First-principles data

4H-ZnS in P63mc, +1.5% biaxial strain in the (0001) plane, other dimensions held by PBEsol → nearest-neighbor distance averaged over all atoms 2.339 Å, d_min(Zn–first shell) 2.336 Å, longest Zn bond length in the first coordination shell 2.347 Å
GeSb2SeTe3, sheet, +1.2% uniaxial strain in its plane, at right angles to a shortest lattice vector by PBEsol (remark: doubtful) → E_vac − E_VBM 5.70 eV
ScInGa2O6 in R3, #146 by WC → calculated Eg 2.53 eV
CoW3 in Fm-3m by LDA → E_f 0.23 eV per atom
NaNbO3 in R3m, #160 by PET-MAD-S 1.6 (machine-learned potential) → volume 12.4 Å3/atom; vs experimental value: NaNbO3 (Pbcm): volume = 11.88 Å³/atom (diffraction)
C49 TiSi2 in Cmcm, #63, +1% biaxial strain in the (010) plane by vdW-DF-C09 → density of states within about 0.2 eV of the Fermi energy 0.276 states/eV per atom
Ca5Cr2Sb6 in Pbam by PBE → net magnetization 0.00 Bohr magnetons per atom
La2FeAl3 in R-3m, #166 by PET-OMat-S (machine-learned potential) → lowest zone-center optical phonon frequency (negative if imaginary) 90.96 cm-1
Ti4O5 in I4/m, #87 by PBE → density of states within about 0.2 eV of the Fermi energy 0.449 states/eV per atom
K2PdCl4 in P4/mmm, #123 by r2SCAN (remark: doubtful) → reciprocal of the direction-averaged inverse hole effective mass 2.720 m_0
Pb3Ru2O7 in I4/mmm by PBEsol → E_f -1.03 eV per atom
wurtzite InN by revPBE+D3 (remark: without LO-TO splitting) → ω_max(Γ) 560 cm-1; vs experimental value: InN (F-43m): highest zone-centre phonon = 457 cm⁻¹ (film, Raman scattering)
BaH2 in Pnma, +2.4% uniaxial strain along [100] by optB88-vdW → elastic strain energy 1.418 meV/atom, uniaxial stress (tension positive) 1.044 GPa
CuPt-type GaAs0.5Sb0.5 by PBEsol → volume 25.6 Å3/atom
4H-SiC in P63mc, -2% uniaxial strain along [0001] by PBEsol → volume 10.2 Å3/atom; vs experimental value: unstrained SiC (R3m): volume = 10.35 Å³/atom (diffraction)
Zn4TeSe3 in P-43m by GLLB-SC → calculated Eg 1.91 eV
cubic perovskite CaHfO3 in Pm-3m by RPBE → volume 14.2 Å3/atom
Zn2Al3 in C2/m, #12, -1% biaxial strain in the (100) plane by MACE-MPA-0 (machine-learned potential) → volume 16.1 Å3/atom
VAsF in Cmmm, #65 by PBEsol (remark: not the ground state) → mass density 5.330 g/cm3, nearest-neighbor distance averaged over all atoms 2.153 Å, lattice parameter a 6.559 Å, b 8.816 Å, lattice constant c 3.122 Å, avg. NN distance at the As site (3 neighbors) 2.472 Å
YAlN2 in R-3m by PBEsol → lowest zone-center optical phonon frequency (negative if imaginary) 168.1 cm-1, relative permittivity εr (electronic contribution, averaged over directions) 8.208, orientationally averaged refractive index in the long-wavelength limit 2.865, birefringence (ne − no) 0.057
ordered Mg0.5Zn0.5O in P3m1, #156, +1.5% biaxial strain in the (0001) plane, other dimensions held by rigid-ion Morse (force field) → elastic strain energy 5.112 meV/atom, avg. in-plane stress (+ = tension) 4.425 GPa
HfSnTe4 in I-4, #82, -1.2% biaxial strain in the (001) plane by PBE0@PBE → calculated Eg 1.52 eV
ordered GeS0.6Te0.4 in R-3m, #166 by vdW-DF-cx → E_f -0.29 eV per atom
Sc2BiCoO6 in Cc, #9 by PBE+U → largest single-site spin moment (m_max) 2.980 Bohr magnetons
VNbS4, isolated sheet, +4% biaxial strain in its plane by PBEsol → net magnetization 0.21 Bohr magnetons per atom
cubic perovskite SrTiO3 by PBEsol → lowest zone-center optical phonon frequency (negative if imaginary) -70.11 cm-1
B4N3As in Pmm2, #25 by PBEsol → density of states within about 0.2 eV of the Fermi energy 0.046 states/eV per atom
rock-salt SnSb in Fm-3m, +0.8% biaxial strain in the (001) plane by PBEsol (remark: without LO-TO splitting) → ω_max(Γ) 95 cm-1
CoCuAl in F-43m, #216 by SevenNet-0 (machine-learned potential) → Voigt–Reuss–Hill shear modulus 9.10 GPa, Young's modulus E in the Hill approximation 26.54 GPa, single-crystal elastic constant C11 112.9 GPa, single-crystal elastic constant C12 101.8 GPa, single-crystal elastic constant C44 12.64 GPa, Poisson's ratio (Hill) 0.458
ordered InP0.5As0.5 in P-4m2, #115 by optB88-vdW → energy relative to the R3m ordering -1.258 meV/atom
WSSe in P3m1, #156 by PBE+D3(BJ) → volume 18.6 Å3/atom
Ti2SO in Imm2, #44, +2% uniaxial strain along [100] by PBEsol → volume 12.2 Å3/atom